Calculations on AgTaSe3 (Cmcm, no. 63) with r2SCAN yield an ω_p of 0.55 eV, a square root of the mean-square Fermi velocity of 2.90 ×10⁵ m/s, a bulk resistivity × electron mean free path of 477 ×10⁻¹⁶ Ω m², a minimum plasma frequency of 0.42 eV, a maximum plasma frequency of 0.74 eV and a resistivity–mean free path product along the best axis of 285 ×10⁻¹⁶ Ω m².

With r2SCAN, we obtain for Sc6CuGa5 (Cmmm, no. 65) an ω_p of 2.72 eV, a square root of the mean-square Fermi velocity of 3.15 ×10⁵ m/s, a bulk resistivity × electron mean free path of 23.1 ×10⁻¹⁶ Ω m², a minimum plasma frequency of 2.55 eV, a maximum plasma frequency of 2.81 eV and a resistivity–mean free path product along the best axis of 21.9 ×10⁻¹⁶ Ω m².

With r2SCAN, we obtain for Ti4NbFe5 (P4/mmm) an ω_p of 2.93 eV, a square root of the mean-square Fermi velocity of 3.30 ×10⁵ m/s, a bulk resistivity × electron mean free path of 20.7 ×10⁻¹⁶ Ω m², a minimum plasma frequency of 2.44 eV, a maximum plasma frequency of 3.15 eV and a resistivity–mean free path product along the best axis of 18.2 ×10⁻¹⁶ Ω m².

With r2SCAN, we obtain for Y2FeIrAl4 (Amm2, no. 38) an ω_p of 2.88 eV, a square root of the mean-square Fermi velocity of 3.14 ×10⁵ m/s, a bulk resistivity × electron mean free path of 19.9 ×10⁻¹⁶ Ω m², a minimum plasma frequency of 2.05 eV, a maximum plasma frequency of 3.60 eV and a resistivity–mean free path product along the best axis of 12.6 ×10⁻¹⁶ Ω m².

Calculations on ZrTi3C2Sb2 (P3m1, no. 156) with r2SCAN yield an ω_p of 4.67 eV, a square root of the mean-square Fermi velocity of 4.57 ×10⁵ m/s, a bulk resistivity × electron mean free path of 10.8 ×10⁻¹⁶ Ω m², a minimum plasma frequency of 3.44 eV, a maximum plasma frequency of 5.18 eV and a resistivity–mean free path product along the best axis of 8.71 ×10⁻¹⁶ Ω m².

With r2SCAN, we obtain for Ti4NiGe3 (I4/mcm, no. 140) an ω_p of 2.48 eV, a square root of the mean-square Fermi velocity of 2.30 ×10⁵ m/s, a bulk resistivity × electron mean free path of 21.1 ×10⁻¹⁶ Ω m², a minimum plasma frequency of 2.22 eV, a maximum plasma frequency of 2.94 eV and a resistivity–mean free path product along the best axis of 16.2 ×10⁻¹⁶ Ω m².

Calculations on Sr3Au3Zn8 (C2/m, no. 12) with r2SCAN yield an ω_p of 4.32 eV, a square root of the mean-square Fermi velocity of 5.95 ×10⁵ m/s, a bulk resistivity × electron mean free path of 17.0 ×10⁻¹⁶ Ω m², a minimum plasma frequency of 3.77 eV, a maximum plasma frequency of 5.07 eV and a resistivity–mean free path product along the best axis of 12.3 ×10⁻¹⁶ Ω m².

Calculations on Rh5Ga2Ge (Pbam, no. 55) with r2SCAN yield an ω_p of 2.53 eV, a square root of the mean-square Fermi velocity of 2.81 ×10⁵ m/s, a bulk resistivity × electron mean free path of 23.1 ×10⁻¹⁶ Ω m², a minimum plasma frequency of 2.09 eV, a maximum plasma frequency of 3.11 eV and a resistivity–mean free path product along the best axis of 16.4 ×10⁻¹⁶ Ω m².

With r2SCAN, we obtain for Mg5TiPd6 (Cmmm) an ω_p of 4.62 eV, a square root of the mean-square Fermi velocity of 5.34 ×10⁵ m/s, a bulk resistivity × electron mean free path of 13.5 ×10⁻¹⁶ Ω m², a minimum plasma frequency of 3.29 eV, a maximum plasma frequency of 5.35 eV and a resistivity–mean free path product along the best axis of 10.8 ×10⁻¹⁶ Ω m².

With r2SCAN+rVV10, we obtain for Y6Ir2Te3Se (C2/m) an ω_p of 1.60 eV, a square root of the mean-square Fermi velocity of 2.99 ×10⁵ m/s, a bulk resistivity × electron mean free path of 63.2 ×10⁻¹⁶ Ω m², a minimum plasma frequency of 1.34 eV, a maximum plasma frequency of 1.82 eV and a resistivity–mean free path product along the best axis of 48.9 ×10⁻¹⁶ Ω m².

Calculations on Ag2ZrSn (P4/mmm, no. 123) with r2SCAN yield an ω_p of 3.98 eV, a square root of the mean-square Fermi velocity of 5.65 ×10⁵ m/s, a bulk resistivity × electron mean free path of 18.7 ×10⁻¹⁶ Ω m², a minimum plasma frequency of 2.78 eV, a maximum plasma frequency of 4.46 eV and a resistivity–mean free path product along the best axis of 15.1 ×10⁻¹⁶ Ω m².

Calculations on Y5Pt (C2/m, no. 12) with r2SCAN yield an ω_p of 2.68 eV, a square root of the mean-square Fermi velocity of 3.38 ×10⁵ m/s, a bulk resistivity × electron mean free path of 24.9 ×10⁻¹⁶ Ω m², a minimum plasma frequency of 2.38 eV, a maximum plasma frequency of 3.12 eV and a resistivity–mean free path product along the best axis of 19.2 ×10⁻¹⁶ Ω m².

With r2SCAN, we obtain for manganese mononitride (MnN) (F-43m, no. 216) an ω_p of 4.22 eV, a square root of the mean-square Fermi velocity of 3.20 ×10⁵ m/s and a bulk resistivity × electron mean free path of 9.80 ×10⁻¹⁶ Ω m².

With r2SCAN, we obtain for In5Te (Cmmm, no. 65) an ω_p of 5.74 eV, a square root of the mean-square Fermi velocity of 8.96 ×10⁵ m/s, a bulk resistivity × electron mean free path of 14.2 ×10⁻¹⁶ Ω m², a minimum plasma frequency of 5.47 eV, a maximum plasma frequency of 6.24 eV and a resistivity–mean free path product along the best axis of 12.7 ×10⁻¹⁶ Ω m².

With r2SCAN, we obtain for HfFe2Si2 (I4/mmm, no. 139) an ω_p of 2.89 eV, a square root of the mean-square Fermi velocity of 4.15 ×10⁵ m/s, a bulk resistivity × electron mean free path of 26.1 ×10⁻¹⁶ Ω m², a minimum plasma frequency of 2.84 eV, a maximum plasma frequency of 2.92 eV and a resistivity–mean free path product along the best axis of 24.9 ×10⁻¹⁶ Ω m².

With r2SCAN+rVV10, we obtain for La6AsSe5 (C2/m, no. 12) an ω_p of 4.64 eV, a square root of the mean-square Fermi velocity of 6.67 ×10⁵ m/s, a bulk resistivity × electron mean free path of 15.9 ×10⁻¹⁶ Ω m², a minimum plasma frequency of 4.51 eV, a maximum plasma frequency of 4.76 eV and a resistivity–mean free path product along the best axis of 15.3 ×10⁻¹⁶ Ω m².

Calculations on Sr2MnPd4As3 (P-4m2, no. 115) with r2SCAN yield an ω_p of 2.89 eV, a square root of the mean-square Fermi velocity of 3.63 ×10⁵ m/s, a bulk resistivity × electron mean free path of 23.1 ×10⁻¹⁶ Ω m², a minimum plasma frequency of 2.37 eV, a maximum plasma frequency of 3.11 eV and a resistivity–mean free path product along the best axis of 19.6 ×10⁻¹⁶ Ω m².

Calculations on Cs3Cu8Se6 (C2/m, no. 12) with r2SCAN yield an ω_p of 1.42 eV, a square root of the mean-square Fermi velocity of 2.29 ×10⁵ m/s, a bulk resistivity × electron mean free path of 59.3 ×10⁻¹⁶ Ω m², a minimum plasma frequency of 0.39 eV, a maximum plasma frequency of 2.04 eV and a resistivity–mean free path product along the best axis of 30.8 ×10⁻¹⁶ Ω m².

With r2SCAN+rVV10, we obtain for LiAgBr3 (Cc, no. 9) an ω_p of 1.65 eV, a square root of the mean-square Fermi velocity of 2.66 ×10⁵ m/s, a bulk resistivity × electron mean free path of 50.1 ×10⁻¹⁶ Ω m², a minimum plasma frequency of 1.32 eV, a maximum plasma frequency of 2.11 eV and a resistivity–mean free path product along the best axis of 32.6 ×10⁻¹⁶ Ω m².

With r2SCAN, we obtain for Pd6AuGa2 (Fmmm, no. 69) an ω_p of 5.87 eV, a square root of the mean-square Fermi velocity of 7.68 ×10⁵ m/s, a bulk resistivity × electron mean free path of 11.7 ×10⁻¹⁶ Ω m², a minimum plasma frequency of 5.49 eV, a maximum plasma frequency of 6.36 eV and a resistivity–mean free path product along the best axis of 10.5 ×10⁻¹⁶ Ω m².

With r2SCAN, we obtain for Pt3GeSi2 (P21/m, no. 11) an ω_p of 4.25 eV, a square root of the mean-square Fermi velocity of 6.33 ×10⁵ m/s, a bulk resistivity × electron mean free path of 18.5 ×10⁻¹⁶ Ω m², a minimum plasma frequency of 3.24 eV, a maximum plasma frequency of 5.10 eV and a resistivity–mean free path product along the best axis of 12.8 ×10⁻¹⁶ Ω m².

Calculations on Ca2AgSn (P4/mmm, no. 123) with r2SCAN yield an ω_p of 3.82 eV, a square root of the mean-square Fermi velocity of 5.98 ×10⁵ m/s, a bulk resistivity × electron mean free path of 23.0 ×10⁻¹⁶ Ω m², a minimum plasma frequency of 2.72 eV, a maximum plasma frequency of 5.39 eV and a resistivity–mean free path product along the best axis of 14.0 ×10⁻¹⁶ Ω m².

With r2SCAN, we obtain for Hf2Zn2Ga (Cmmm, no. 65) an ω_p of 3.56 eV, a square root of the mean-square Fermi velocity of 4.59 ×10⁵ m/s, a bulk resistivity × electron mean free path of 18.9 ×10⁻¹⁶ Ω m², a minimum plasma frequency of 3.26 eV, a maximum plasma frequency of 4.05 eV and a resistivity–mean free path product along the best axis of 14.4 ×10⁻¹⁶ Ω m².

With r2SCAN, we obtain for AuSc6S4 (Cmcm, no. 63) an ω_p of 2.86 eV, a square root of the mean-square Fermi velocity of 3.19 ×10⁵ m/s, a bulk resistivity × electron mean free path of 20.9 ×10⁻¹⁶ Ω m², a minimum plasma frequency of 1.94 eV, a maximum plasma frequency of 3.68 eV and a resistivity–mean free path product along the best axis of 13.6 ×10⁻¹⁶ Ω m².

With r2SCAN, we obtain for La12Co6Ga (Im-3) an ω_p of 1.78 eV, a square root of the mean-square Fermi velocity of 2.00 ×10⁵ m/s, a bulk resistivity × electron mean free path of 34.5 ×10⁻¹⁶ Ω m² and a charge-current spin polarization P_j of 6 %.

With r2SCAN, we obtain for Sr2Cu4GeSi3 (P-4m2, no. 115) an ω_p of 5.59 eV, a square root of the mean-square Fermi velocity of 7.73 ×10⁵ m/s, a bulk resistivity × electron mean free path of 12.5 ×10⁻¹⁶ Ω m², a minimum plasma frequency of 4.53 eV, a maximum plasma frequency of 6.05 eV and a resistivity–mean free path product along the best axis of 10.6 ×10⁻¹⁶ Ω m².

With r2SCAN, we obtain for YPd2In2 (P4/nmm, no. 129) an ω_p of 4.46 eV, a square root of the mean-square Fermi velocity of 5.77 ×10⁵ m/s, a bulk resistivity × electron mean free path of 14.9 ×10⁻¹⁶ Ω m², a minimum plasma frequency of 2.98 eV, a maximum plasma frequency of 5.04 eV and a resistivity–mean free path product along the best axis of 11.6 ×10⁻¹⁶ Ω m².

With r2SCAN, we obtain for Ba5In5Sn (P-6m2, no. 187) an ω_p of 1.95 eV, a square root of the mean-square Fermi velocity of 3.87 ×10⁵ m/s, a bulk resistivity × electron mean free path of 54.3 ×10⁻¹⁶ Ω m², a minimum plasma frequency of 1.66 eV, a maximum plasma frequency of 2.08 eV and a resistivity–mean free path product along the best axis of 49.5 ×10⁻¹⁶ Ω m².

Experiment gives Au (Fm-3m) a plasma energy of 8.45 eV (Drude fit to optical data). With r2SCAN, we obtain for gold (Au) (R-3m, no. 166) an ω_p of 8.97 eV, a square root of the mean-square Fermi velocity of 13.8 ×10⁵ m/s, a bulk resistivity × electron mean free path of 8.58 ×10⁻¹⁶ Ω m², a minimum plasma frequency of 8.80 eV, a maximum plasma frequency of 9.05 eV and a resistivity–mean free path product along the best axis of 8.15 ×10⁻¹⁶ Ω m².

Calculations on 1T-niobium disulfide with r2SCAN+rVV10 yield an ω_p of 4.49 eV, a square root of the mean-square Fermi velocity of 4.77 ×10⁵ m/s, a bulk resistivity × electron mean free path of 12.6 ×10⁻¹⁶ Ω m², a minimum plasma frequency of 2.03 eV, a maximum plasma frequency of 5.31 eV and a resistivity–mean free path product along the best axis of 9.13 ×10⁻¹⁶ Ω m².

With r2SCAN, we obtain for Li2PdAl (F-43m, no. 216) an ω_p of 7.64 eV, a square root of the mean-square Fermi velocity of 9.46 ×10⁵ m/s and a bulk resistivity × electron mean free path of 8.23 ×10⁻¹⁶ Ω m².

With r2SCAN, we obtain for AuAsTeO6 (P-31c, no. 163) an ω_p of 0.89 eV, a square root of the mean-square Fermi velocity of 2.18 ×10⁵ m/s, a bulk resistivity × electron mean free path of 194 ×10⁻¹⁶ Ω m², a minimum plasma frequency of 0.88 eV, a maximum plasma frequency of 0.89 eV and a resistivity–mean free path product along the best axis of 177 ×10⁻¹⁶ Ω m².